Simulation summary

We ran GGA-PBEsol on Rh5Zn (space group P4/mmm) and found that its min. optical phonon freq. at Γ (imag. as negative) is 91.11 cm-1.
When triclinic Pt2Cu13 (space group P-1, triclinic) is calculated with PET-OMAD-S (machine-learned potential), the ΔHf is -0.07 eV atom⁻¹.
We ran HSE on Cu replacing Mg (site 2 of 2) in trigonal Mg3Sc9O2 (space group P-3m1, trigonal) (1-in-6 replacement) (remark: doubtful: it includes the strain energy of another functional's geometry) and found that its substitutional energy is -0.12 eV.
We ran BLYP on a (101) film of Ca3La4 (about 11 Å thick ({771} on the underlying cubic axes), with Li for the outermost Ca) and found that its calculated band gap is 0.00 eV.
We ran r2SCAN+SOC on a tetragonal HfPdCu(100) slab (space group I4mm, tetragonal) (8.4 Å thick film) and found that its average DOS within approximately ±0.2 eV of the Fermi level is 0.684 states/eV per atom.
When Mg2CuNiGe2 (space group Ibam) is calculated with MACE-MPA-0 (machine-learned potential), the volume is 16.4 Å^3/atom.
When Ti3Sn (space group I4/mmm) is calculated with r²SCAN, the a is 4.042 Å and the cell parameter along the c axis is 8.786 Å.
When the (11-20) surface of Cs3Rb3Bi2 (space group P3m1) (12.9 Å film) is calculated with GGA-PBEsol, the CBM depth below vacuum is 2.20 eV.
We ran r²SCAN on a tetragonal Co2PdNi(100) slab (space group I-4m2, tetragonal) (3.6 Å thick film) and found that its average DOS within approximately ±0.2 eV of the Fermi level is 1.065 states/eV per atom and its largest atomic spin magnetic moment is 2.150 μB.
When Sb replacing Sn in C15b MgCu4Sn (1-in-4 replacement) is calculated with GGA-PBEsol, the average DOS within approximately ±0.4 eV of the Fermi level is 0.157 states/eV per atom.
When orthorhombic ordered Sr2Si0.5Ge0.5O4 (space group F222, orthorhombic) is calculated with MACE-MPA-0 (machine-learned potential), the ΔHf is -2.91 eV atom⁻¹.
When a cubic CrIrGa2(110) slab (space group Fm-3m, cubic) (6.4 Å thick film) is calculated with r²SCAN, the total magnetic moment per atom is 0.91 μB per atom.
We ran r2SCAN+D3(BJ)-ATM on YTaN2O (space group Pnma) and found that its calculated minimum direct energy gap is 1.468 eV. Experiment gives YTaN2O (alloy, Pnma) a band gap of 2.1 eV (diffuse reflectance).
We ran WC on rhombohedral Ga5N2As2Sb (space group R3m, rhombohedral) (remark: doubtful: it includes the strain energy of another functional's geometry) and found that its ΔHf is -0.07 eV atom⁻¹.
We ran DFT-LDA on a neutral S vacancy (site 6 of 7) in a sheet of Nb2Mo3S7Se3 (relative to the pure elements, supercell of 30 atoms) (remark: doubtful: it includes the strain energy of another functional's geometry) and found that its ΔEf is 3.54 eV.
We ran HSE06@PBE on KAuCl4 (space group P21/c) and found that its calculated HOMO-LUMO gap is 2.749 eV.
When Ca replacing Y (site 1 of 3) in rhombohedral Y3Sc2In2N7 (space group R3m, rhombohedral) (1-in-9 replacement) is calculated with DFT-LDA (remark: doubtful: it includes the strain energy of another functional's geometry), the substitutional energy is 2.33 eV.
We ran GW (G₀W₀@PBEsol) on cubic Hf3N4 (space group I-43d) and found that its calculated width of the largest electronic gap close to EF is 1.511 eV and its calculated HOMO-LUMO gap is 1.511 eV. Experimentally, it has a band gap of 1.8 eV (cubic (c-Hf3N4)).
When Ti6C5 (space group C2/m) is calculated with HSE (remark: doubtful: it includes the strain energy of another functional's geometry), the ΔHf is -1.04 eV atom⁻¹.
When Tl replacing Al in trigonal Co2AlSi2 (space group P-3m1, trigonal) (1-in-6 replacement) is calculated with r2SCAN+SOC, the average DOS within approximately ±0.4 eV of the Fermi level is 0.325 states/eV per atom.
We ran r²SCAN on the (11-20) surface of InGaNAs (space group P3m1) (3.8 Å film) and found that its ionization potential is 5.54 eV.
When a neutral Pt vacancy (site 3 of 4) in Mg2Pt9Ga (space group P4/mmm) (24-atom cell, from the pure elements) is calculated with MACE-MPA-0 (machine-learned potential), the ΔEf is 1.72 eV.
We ran HSE on a neutral As vacancy in orthorhombic ordered In0.5Ga0.5P0.75As0.25 (space group Fmm2, orthorhombic) (relative to the pure elements, supercell of 32 atoms) (remark: doubtful: it includes the strain energy of another functional's geometry) and found that its ΔEf is 2.99 eV.
When neutral antisite Ge on the Ti sublattice (8-fold site) in orthorhombic ordered Zr2.5Ti2.5Ge3 (space group Amm2, orthorhombic) (32 atoms per supercell) is calculated with r2SCAN+SOC, the average DOS within approximately ±0.4 eV of the Fermi level is 0.585 states/eV per atom.
We ran DFT-LDA on Ti substituting for Ta in Ta2WMo2Si3 (space group C2/c) (1 in 8) and found that its average DOS within approximately ±0.4 eV of the Fermi level is 0.518 states/eV per atom.
When In replacing Al (site 1 of 2) in rhombohedral PuAl3 (space group R-3m, rhombohedral) (11.1% In doping) is calculated with HSEsol (remark: not the ground state), the average DOS within approximately ±0.4 eV of the Fermi level is 0.327 states/eV per atom, the degree of spin polarisation around EF is -2.06 %, the total magnetic moment per cell is 15.39 μB and the largest atomic spin magnetic moment is 4.772 μB.
When monoclinic In4GaAl2N7 (space group Cm, monoclinic) is calculated with DD-RSH-CAM, the calculated width of the largest electronic gap close to EF is 1.940 eV and the calculated HOMO-LUMO gap is 1.940 eV.
When orthorhombic Al2VO5 (space group Cmcm, orthorhombic) is calculated with HSE, the total magnetic moment per atom is 0.12 μB per atom.
When the (100) surface of Sn2Te5 (space group C2/m) (5.8 Å film) is calculated with HSE, the surface energy σ is 0.06 J/m².
When Y replacing Ba in tetragonal BaPtGaSn2 (space group I4mm, tetragonal) (1-in-5 replacement) is calculated with HSE, the substitutional energy is 0.45 eV.
When cubic CrFe2Al (space group F-43m, cubic) is calculated with r²SCAN, the total magnetic moment per atom is 1.87 μB per atom. When CrFe2Al (Fm-3m) is measured, the saturation moment per atom is 0.3952 μB (2 K, SQUID).
When Zr substituting for Ta in Ti3TaIn2C2 (space group P3m1) (1 in 4) is calculated with PET-MAD-S 1.6 (machine-learned potential), the substitutional energy is -0.49 eV.